DFT results

| Formula | Space group | Case | Method | Calculated band gap [eV] | measured |
|---|---|---|---|---|---|
| Ba1 Ga2 Ge1 O6 | R-3 | R-3 order with 67% unlike pairs | HSE06 | 5.18 | - |
| MgGeO$_{3}$ (magnesium metagermanate) | P4mm | - | LDA | 1.44 | MgGeO3 (Pbca): optical gap = 5.68 eV (polycrystal, 295 K, diffuse reflectance) |
| Co2 Sn5 Y4 | C2/m | -0.5% biaxial strain in the (010) plane | PBEsol | 0.00 | - |
| Mg2 O3 Se2 Zn3 | P1 | - | HSE06 | 2.20 | - |
| Mg1 S1 Se1 Zn1 | Pm | -0.8% biaxial strain in the (001) plane | HSE06 | 3.13 | - |
| As1 Se1 Ta1 | P4/nmm | on the lattice of UAsSe | PBEsol+SOC | 0.00 | - |
| AuInSb | I4mm | - | HSE06 | 0.00 | - |
| Ag1 B2 Cl8 Ni1 | P-3m1 | - | PBEsol+DMFT | 3.75 | - |
| wurtzite CdS | P63mc | +1.5% shear strain between [0001] and [11-20] | sX-LDA | 1.75 | unstrained CdS (greenockite, P63mc): band gap = 2.4 eV |
| Co4Ga3Al | R-3m | at 6 GPa | LDA | 0.00 | - |
| Pt4 V3 | I4/mmm | - | MGGAC | 0.00 | - |
| S8 Sn1 Ta2 Ti1 | P2/m | - | r2SCAN+D3(BJ) | 0.00 | - |
| rutile-type cupric fluoride | P4$_{2}$/mnm | - | HSE06 | 0.00 | - |
| Co1 Pd1 Ti6 | Pm-3 | - | HSE06 | 0.00 | - |
| Fe1 Mg1 O2 | P4/mmm | - | PBEsol+DMFT | 3.38 | - |
| Au2AsPS8 | P-4 | - | MN12-SX | 1.56 | - |